Computed values

LDA run on SrN2 (I4/mmm) finished: density ρ = 4.52 g cm⁻³, ΔE vs. competing phases = 15 meV atom⁻¹, D(EF) = 0.47 per eV per atom
PBEsol run on Ta2W3Re2 (I4/mmm) finished: E_form = -0.15 eV per atom
r²SCAN run on CaPd3O4 (111) (Pm-3n) finished: surface formation energy = 1.58 J/m²
r²SCAN run on Mo4N3 (I4/mmm) finished: E_form = -0.25 eV per atom
r²SCAN run on Gd4Co3Ga16 (P4/mmm) finished: highest magnetic moment on any atom = 7.09 μB, net magnetization = 0.00 T, magnitude of the spin polarisation of the Fermi-level density of states = 0.00 %, energy of the lowest non-ferromagnetic order relative to the ferromagnetic state = -17 meV per magnetic atom
HSE06 run on Mn4Ta2O9 (P-3c1) finished: theoretical minimum vertical gap between the valence and conduction bands = 4.05 eV [experiment: band gap = 3.5 eV (powder, UV-vis diffuse reflectance)]
r2SCANh run on BeCdSi2As4 (I-4) finished: static k value = 11.6
r2SCAN+U run on Ba2Cu(PO4)2 (C2/m) finished: density ρ = 4.21 g cm⁻³, ΔE vs. competing phases = -15 meV atom⁻¹
r²SCAN run on Y3In5O12 (Ia-3d) finished: bulk modulus = 141 GPa
r2SCAN+rVV10 run on MnP-type NiGe finished: magnetic moment = 0.00 μB/atom
r²SCAN run on Nb4GaC3 (P63/mmc) finished: magnetic moment = 0.00 μB/atom
r²SCAN run on ScNbP (Pnma), (001) surface finished: surface formation energy = 1.92 J/m²
r²SCAN run on A15 Ta3Sb (221) finished: electron work function = 3.88 eV
r²SCAN run on Na3Ag3Ga8 (100) (Immm) finished: electron work function = 3.99 eV
HSEsol run on CsYHgSe3 (Cmcm) finished: mean atomic volume = 30.6 A^3/atom [experiment: volume = 30.65 Å³/atom (153 K, diffraction)]
r²SCAN run on LiGaO2 (Pna21) finished: largest principal value of the r2SCAN BTE lattice thermal conductivity tensor at 300 K = 23.31 W m⁻¹ K⁻¹